First-principles data

Crystal, Symmetry, System, Method, Remark, Result, measured
Tl2As2SnS6, "P-3, no. 147", +1.2% (0001) biaxial strain, r²SCAN, -, volume 26.3 A^3/atom, unstrained Tl2As2SnS6 (P-3): volume 25.17 Å³/atom (diffraction)
wurtzite InSb, P63mc, -, GGA-PBEsol, without LO-TO splitting, highest-frequency Γ mode without LO–TO splitting 175 cm⁻¹, "InSb (zincblende, F-43m): highest zone-centre phonon 179.6 cm⁻¹ (300 K, polarized micro-Raman)"
W2MoS6, -, "sheet, +1% biaxial strain in its plane", GGA-PBE, -, electron affinity (EA) 4.26 eV, -
In2PSb, R3m, at 8 GPa, optB86b-vdW, doubtful, electronic density of states near the Fermi level (within about 0.2 eV) 0.032 states/eV per atom, -
hexagonal diamond Si, P63/mmc, -, r²SCAN, -, softest optical mode frequency at q = 0 (negative if unstable) 108.8 cm⁻¹, -
ordered ZrI1.5Br1.5, "Pm, no. 6", -, PBE+D3(BJ), -, E_f -1.44 eV atom⁻¹, -
NiCu4, R-3m, +2.4% uniaxial strain along [0001], GGA-PBEsol, doubtful, uniaxial stress σ (positive in tension) 6.158 GPa, -
Mg2SnSiO6, R3, -, MACE-MPA-0 (machine-learned potential), -, volume 10.4 A^3/atom, -